| Formula | Space group | System | Theory | Remark | Result | lab value |
|---|---|---|---|---|---|---|
| CN2Ta3(010) | Amm2 | 13.8 Å film | RPBE | - | work function 4.07 eV | - |
| zirconium cobalt bismuth antimonide (Zr4Co4BiSb3) | P-43m | - | PBE | - | reciprocal of the direction-averaged inverse hole effective mass 1.344 mₑ; G_VRH 74.10 GPa; E_VRH 187.1 GPa; maximum phonon frequency at Γ (simulation cell) 249.8 cm-1; E_mix (ref. ZrCoBi and ZrCoSb, both F-43m) 2.702 meV atom⁻¹; Poisson's ratio νH in the Hill approximation 0.263 | - |
| Si2CGe | Pmm2 | neutral Ge interstitial, 32-atom cell | LDA | - | near-Fermi-level density of states (DOS, window half-width ≈ 0.4 eV) 0.161 states/eV per atom | - |
| Ga2AlAs3 | Pm | - | r2SCAN | - | reciprocal of the direction-averaged inverse hole effective mass 0.168 mₑ | - |
| GeNiPtSi(010) | Pmc21 | 6.0 Å film | MACE-MPA-0 (machine-learned potential) | - | surface energy γ 1.53 J/m^2 | - |
| lanthanum ruthenium phosphide (LaRu2P2) | I4/mmm | - | PBE | - | ΔHf -1.04 eV/atom | - |
| titanium tungsten carbide (Ti3WC2) | Ima2 | neutral C vacancy defect (Vac_C) (next to 4 Ti and 2 W), 24-atom cell, from the pure elements | PBE | - | defect formation enthalpy ΔHf 2.26 eV | - |
| In3P2Sb(11-20) | P3m1 | 6.6 Å film | HSE06 | - | valence band maximum below the vacuum level 5.40 eV | - |
| aluminum diboride | P6/mmm | Pb dopant on an Al site (Pb_Al), 1 in 18 | revPBE | doubtful: it includes the strain energy of another functional's geometry | ΔE_sub 5.16 eV | - |
| Cd3HgS2Se2 | Pmm2 | P substituting for Se (next to 2 Cd and 2 Hg), 1 in 8 | LDA | doubtful: it includes the strain energy of another functional's geometry | ΔE_sub 1.54 eV | - |
| Nb2WVO8 | Cmm2 | (010) surface, 10.2 Å film | revPBE | not the ground state | work function 3.99 eV | - |
| gallium aluminum oxide (Ga3AlO6) | Cm | N dopant on an O site (N_O) (site 3 of 6), 8.33% N | PBEsol | - | lattice parameter a 12.25 Å; unit-cell edge length b 3.012 Å; c-axis length 5.786 Å; ⟨d⟩ from the doped site to its 4 NNs 1.999 Å; relative change in mean atomic volume 1.042 % | - |
| sodium lithium fluoride (Na2LiF3) | P-3m1 | neutral F vacancy defect (Vac_F) (next to 3 Li and 3 Na), 24-atom cell | PBE | - | calculated width of the largest electronic gap close to EF 5.284 eV; calculated ε(lowest unoccupied) − ε(highest occupied) 0.000 eV | - |
| niobium iron cobalt silicide (NbFeCoSi) | F-43m | - | LDA | - | magnetization M 0.49 Bohr magnetons per atom | - |
| germanium diselenide(110) | I-42d | 8.5 Å film | PBE | - | avg. NN distance rNN 2.318 Å; film thickness t from the outermost nuclear positions 8.713 Å; minimum interatomic distance 2.178 Å | - |
| cubic gallium(III) nitride | - | - | PBE+D3 | - | mean atomic volume 12.0 A^3/atom | GaN (P63mc): volume 11.52 Å³/atom (diffraction) |
| gallium aluminum phosphide (GaAlP2) | Pmc21 | (110) surface, 10.0 Å film | PBE+D3 | - | valence band maximum below the vacuum level 5.46 eV | - |
| yttrium lutetium chloride (YLuCl6) | - | Te dopant on a Cl site (Te_Cl) in a sheet, 1 in 24 | r2SCAN | - | electron affinity (EA) 5.59 eV | - |
| intermetallic TaV(100) | Cmmm | 6.4 Å film | LDA | doubtful: it includes the strain energy of another functional's geometry | surface energy γ 2.97 J/m^2 | - |
| copper aluminum telluride | I-42d | Cd dopant on an Al site (Cd_Al), 1 in 8 | PBE+D3(BJ) | - | ΔE_sub 0.51 eV | - |
| orthorhombic InS | Pnnm | (001) surface, 3.9 Å film | HSE06@PBE | - | calculated bandgap energy 2.10 eV | bulk InS (orthorhombic, Pnnm): band gap 2.07 eV (4.2 K) |
| rocksalt lead(II) selenide(001) | Fm-3m | 9.4 Å film | r2SCAN | - | electron affinity (EA) 3.55 eV | PbSe (Fm-3m): electron affinity 4.2 eV |
| intermetallic Ag2CuAl(100) | I-4m2 | 5.7 Å film | PET-OMat-S (machine-learned potential) | - | surface energy γ 1.09 J/m^2 | - |
| AlInNSb | R3m | neutral In vacancy defect (Vac_In), 28-atom cell, from the pure elements | PBEsol | - | defect formation enthalpy ΔHf 0.99 eV | - |
| hafnium zirconium carbide (Hf2ZrC3) | Immm | (001) surface, 9.9 Å film | PBE | - | surface energy γ 3.56 J/m^2 | - |
| Pb5S4Se(010) | C2/m | 8.6 Å film | rSCAN | - | valence band maximum below the vacuum level 4.91 eV | - |
| Mo4SSeTe6 | - | neutral antisite Te on the Mo sublattice (Te_Mo) (next to 2 Mo, 1 Se and 5 Te) in a sheet, 24-atom cell | PBEsol | - | near-Fermi-level density of states (DOS, window half-width ≈ 0.4 eV) 0.411 states/eV per atom | - |
| magnesium cadmium zinc oxide (Mg2CdZnO4) | P3m1 | - | PBE+D3 | - | reciprocal of the direction-averaged inverse hole effective mass 1.073 mₑ | - |
| ZrTiSi2 | P21/m | - | PBEsol | - | minimum interatomic distance 2.411 Å | - |
| B2 AlRh | Pm-3m | Zn dopant on an Al site (Zn_Al), 1 in 16 | rVV10 | doubtful: it includes the strain energy of another functional's geometry | ΔE_sub 0.81 eV | - |
| indium gallium bromide (In3GaBr3) | Pm-3m | Sn dopant on a Ga site (Sn_Ga), 1 in 4 | LAK | doubtful | near-Fermi-level density of states (DOS, window half-width ≈ 0.4 eV) 0.230 states/eV per atom | - |
| indium gallium arsenide (InGa4As5) | R3m | (11-20) surface, 6.1 Å film | r2SCAN | doubtful: it includes the strain energy of another functional's geometry | surface energy γ 0.69 J/m^2 | - |